Task: estimate the GGA-PBEsol result for La2Ge2S in R-3m.
Answer: bulk modulus 76 GPa

Task: estimate the PET-MAD-S 1.6 (machine-learned potential) result for Ga5Sb3Te3 in Pmm2.
Answer: shear modulus (Hill average) 22.26 GPa, Young's modulus (Hill average) 55.27 GPa, Poisson's ratio (Hill average) 0.241, longitudinal speed of sound in a polycrystal 3.471 km/s, transverse speed of sound in a polycrystal 2.027 km/s and elastic Debye temperature 214.1 K

Task: estimate the HSE result for TiMoPtAl in Pmmm.
Answer: density of states within about 0.2 eV of the Fermi level 0.636 states/eV per atom and mean Fermi velocity 3.906 10⁵ m/s

Q: What does HSE give for β-WB in Cmcm?
A: The volume is 10.3 Å³ per atom.
Experimentally, WB (I41/amd) has a volume of 10.27 Å³/atom (diffraction).

Q: What does MACE-MPA-0+D3(BJ) (machine-learned potential) give for Lu2ScBiO6 in R3?
A: The lowest optical phonon at the zone centre (negative if imaginary) is 98.76 cm⁻¹.

Q: What does rVV10+SOC give for FeNiPt8 in P2/m?
A: The density of states within about 0.4 eV of the Fermi level is 1.167 states/eV per atom, the largest spin moment on one atom is 2.943 μB and the largest orbital moment on one atom, in size is 0.064 μB.

Task: estimate the r²SCAN result for Zr2AlC in R-3m.
Answer: formation energy -0.75 eV per atom

Q: What does GGA-PBEsol give for TiMoRu6 in P4/mmm?
A: The bulk modulus is 298 GPa.

Task: estimate the r²SCAN result for ordered Hf0.75Zr0.25C in Pmmm.
Answer: elastic Debye temperature 584.7 K

Q: What does r2SCAN+D3(BJ) give for TiV2S3Se3 in P3m1 (remark: without LO-TO splitting)?
A: The highest zone-center phonon is 391 cm⁻¹.

Q: What does PET-OMAD-S (machine-learned potential) give for Pt4Pd in R-3m?
A: The shear modulus (Hill average) is 45.01 GPa, the Young's modulus (Hill average) is 127.5 GPa, the elastic constant C11 is 337.7 GPa, the elastic constant C12 is 219.8 GPa, the elastic constant C13 is 209.3 GPa and the elastic constant C33 is 337.6 GPa.

Q: What does GGA-PBEsol give for Hf2Zr2CN3 in Pmm2 (remark: without LO-TO splitting)?
A: The highest zone-center phonon is 606 cm⁻¹.